Simulation summary

Q: What does HSE12s give for the point defect Ir_Hf in Hf2Ge [#140] (sublattice concentration 1/16)?
A: The electronic DOS in a window of about ±0.4 eV centered on the Fermi energy is 0.406 states/eV per atom.

Task: estimate the HSE06 result for Cu substituting for Mn in TiMnAl2 [P4/mmm] (1 in 8) (remark: doubtful: the cells may be in different spin or electronic states, so their differences needn't come from the stated change).
Answer: electronic DOS in a window of about ±0.4 eV centered on the Fermi energy 0.352 states/eV per atom, degree of spin polarisation around EF -24.33 %, M_tot per cell 30.18 μ_B and maximum atom-resolved spin moment 4.062 μ_B

Task: estimate the r2SCAN result for the point defect As_Ge in Pd5YCaGe2 [#123] (sublattice concentration 1/8).
Answer: electronic DOS in a window of about ±0.4 eV centered on the Fermi energy 0.436 states/eV per atom

Task: estimate the WC result for the point defect Te_Bi in BiZnCu [#216] (25% Te substitution) (remark: doubtful).
Answer: electronic DOS in a window of about ±0.4 eV centered on the Fermi energy 0.294 states/eV per atom

Q: What does PBEsol give for the neutral point defect V_As (8-fold site) in Zn4CsAs3 [#123] (supercell size: 32 atoms)?
A: The electronic DOS in a window of about ±0.4 eV centered on the Fermi energy is 0.141 states/eV per atom.

Task: estimate the vdW-DF2 result for Pt7Ru5 [#8].
Answer: electronic DOS in a window of about ±0.4 eV centered on the Fermi energy 1.073 states/eV per atom

Task: estimate the r2SCAN result for the point defect Mn_Co (9-fold site) in ZnCoZr [#157] (sublattice concentration 1/9).
Answer: electronic DOS in a window of about ±0.4 eV centered on the Fermi energy 0.860 states/eV per atom

Task: estimate the PBEsol+SOC result for Co3FeMg2 [#166].
Answer: electronic DOS in a window of about ±0.4 eV centered on the Fermi energy 1.085 states/eV per atom, maximum atom-resolved spin moment 2.385 μ_B and largest magnitude of the atomic orbital moment μL 0.082 μ_B

Q: What does HSE06+D3(BJ) give for W3TaS7Te [#1] (remark: doubtful)?
A: The electronic DOS in a window of about ±0.4 eV centered on the Fermi energy is 0.195 states/eV per atom.

Q: What does BEEF-vdW give for Pb2Ag5O6 [#162]?
A: The electronic DOS in a window of about ±0.4 eV centered on the Fermi energy is 0.108 states/eV per atom.

Q: What does r2SCAN give for U2AsN2 [P-3m1]?
A: The electronic DOS in a window of about ±0.4 eV centered on the Fermi energy is 0.810 states/eV per atom, the degree of spin polarisation around EF is 91.48 % and the maximum atom-resolved spin moment is 1.559 μ_B.
Measurements on it find an ordered moment of 1.6 μB (for U, 4 K, neutron diffraction).

Q: What does OFR2 give for Re2CoO8 [#164]?
A: The electronic DOS in a window of about ±0.4 eV centered on the Fermi energy is 0.233 states/eV per atom, the degree of spin polarisation around EF is -99.88 % and the maximum atom-resolved spin moment is 2.588 μ_B.